Simulation summary

When Ba4Pt2Se in #166 is calculated with r²SCAN+rVV10, the volume is 38.5 Å³ per atom.

When SnGe17As2 in #160 is calculated with r²SCAN+rVV10, the volume is 23.2 Å³ per atom.

We ran r²SCAN on Ge2TeS3 in #82 and found that its volume is 27.2 Å³ per atom.

We ran r²SCAN on Sc2Zr5N8 in #166 and found that its volume is 12.2 Å³ per atom.

When LaHfN2 in #166 is calculated with r²SCAN, the volume is 14.5 Å³ per atom.

When Zn38PdO40 in #156 is calculated with HSE06, the volume is 11.9 Å³ per atom.

We ran r²SCAN on Lu15W8MoO48 in P1 and found that its volume is 11.9 Å³ per atom.

When Ba16AcSn15O47F in #1 is calculated with B3LYP, the volume is 14.9 Å³ per atom.

When GdBiV5O14(PO4) in #1 is calculated with r²SCAN, the volume is 14.6 Å³ per atom.

When CsGd2Ru8Si4As4 in P4/mmm is calculated with r²SCAN, the volume is 22.1 Å³ per atom.

When CuSn4S8 in F-43m is calculated with r²SCAN, the volume is 22.2 Å³ per atom.

When Na6O(SO4)2 in #225 is calculated with r²SCAN+rVV10, the volume is 12.9 Å³ per atom.

We ran r²SCAN+rVV10 on niningerite (MgS) and found that its volume is 17.4 Å³ per atom. Experimentally, MgS (Fm-3m) has a volume of 17.61 Å³/atom (diffraction).

When Li2NdCuOSeS in #59 is calculated with r²SCAN+rVV10, the volume is 16.3 Å³ per atom.

We ran r²SCAN+U on FeTa2O6 in P42/mnm and found that its volume is 11.6 Å³ per atom. When FeTa2O6 (P42/mnm) is measured, the volume is 11.58 Å³/atom (diffraction).

When Ti13Se8S18 in P-3 is calculated with r²SCAN+rVV10, the volume is 20.2 Å³ per atom.

We ran r²SCAN on W2Be in #140 and found that its volume is 13.0 Å³ per atom.

We ran r²SCAN on Ca4O2(CO4) in P-3 and found that its volume is 13.2 Å³ per atom.

When Au3GaAl8 in #160 is calculated with r²SCAN, the volume is 18.4 Å³ per atom.

When BaB4N5H in #62 is calculated with r²SCAN, the volume is 13.0 Å³ per atom.

When Li11AgZr4Nb4Te8O48 in #1 is calculated with r²SCANh, the volume is 11.1 Å³ per atom.

When GaF3 in #167 is calculated with r²SCAN+rVV10, the volume is 11.1 Å³ per atom. In experiments on GaF3 (R-3c), the volume is 11.77 Å³/atom (293 K, diffraction).

When Cs3Ti8O16 in C2/m is calculated with r²SCAN, the volume is 14.6 Å³ per atom.

When TaNb2AuC2S in #160 is calculated with r²SCAN, the volume is 14.1 Å³ per atom.